Calculated properties

hybrid DFT (HSE06) gives Zn substituting for Sc in wolframite-type ScNbO4 (space group P2/c) (1 in 8) a calculated widest band gap in the vicinity of the Fermi level of 4.752 eV, a calculated energy separation between the highest filled and lowest empty states of 0.153 eV, a net magnetic moment of the simulation cell (spin only) of 1 Bohr magnetons and a largest atomic spin magnetic moment of 0.161 Bohr magnetons. As measured, ScNbO4 (P2/c) has an optical gap of 4.8 eV (from a fit with excitons, not a Tauc plot, at room temperature, by diffuse reflectance, on a powder).

r²SCAN+rVV10 gives Ni substituting for Al in YPd2Al3 (space group P6/mmm) (1 in 18) a substitution energy E<sub>sub</sub> of 0.77 eV.

DFT (r2SCAN) predicts that orthorhombic GaMn<sub>2</sub> (space group Fmmm, no. 69) has a lattice parameter along the a axis of 5.286 Å, a b of 5.280 Å, a cell length c of 13.40 Å, a ρ of 6.379 g/cm^3, an avg. NN distance r<sub>NN</sub> of 2.592 Å and a mean nearest-neighbour (NN) distance of gallium for a coordination number of 9 of 2.642 Å.

DFT-PBEsol predicts that hexagonal Bi<sub>2</sub>Ca<sub>6</sub>Pd (space group P-62m, no. 189) has a calculated bandgap energy of 0.00 eV.